DFT results

formula & space group & case & method & result & experiment \\
\hline
zinc metasilicate ilmenite & - & +3.6% [0001] uniaxial strain, lateral dimensions fixed & HSE & theoretical min. direct gap 5.594 eV; energy difference ΔE with respect to the unstrained lattice 10.19 meV per atom; axial stress under uniaxial loading (tensile positive) 9.602 GPa & - \\
BeCu$_4$S$_5$ & R3m & -0.5% (11$\bar{2}$0) biaxial strain & r²SCAN & DOS within ~0.2 eV of E$_F$ 0.636 states/eV per atom; energy difference ΔE with respect to the unstrained lattice 0.457 meV per atom; mean in-plane stress σ$_∥$ (positive = tensile) -0.724 GPa & - \\
Sr$_3$Ru$_2$O$_7$ (bilayer strontium ruthenate) & I4/mmm & +2% (110) biaxial strain & PBEsol+DMFT & maximum long-time d-shell magnetic moment in the paramagnetic phase 1.206 Bohr magnetons; largest instantaneous d-electron local moment 1.845 Bohr magnetons; m*/m$_{band}$ 2.580 & - \\
AgGaS$_2$ (silver gallium sulfide) & P3m1 & -3% [11$\bar{2}$0] uniaxial strain & GGA-PBEsol & volume 18.2 Å³/atom & unstrained AgGaS2 (I-42d): volume = 21.15 Å³/atom (diffraction) \\
Au$_5$Nb$_3$ & P4/mmm & - & WC & DOS within ~0.2 eV of E$_F$ 0.829 states/eV per atom & - \\
CuIn$_3$Sb$_2$Te$_2$ & P$\bar{4}$m2 & - & PET-OMAD-S (machine-learned potential) & formation energy per atom -0.14 eV/atom & - \\
InGaAlSe3 & Cm & - & r²SCAN+D3(BJ) & formation energy per atom -0.70 eV/atom & - \\
LaNiO3 & R-3c & +3% biaxial strain in the (0001) plane, other dimensions held & vdW-DF3-opt1 & DOS within ~0.2 eV of E$_F$ 0.473 states/eV per atom & - \\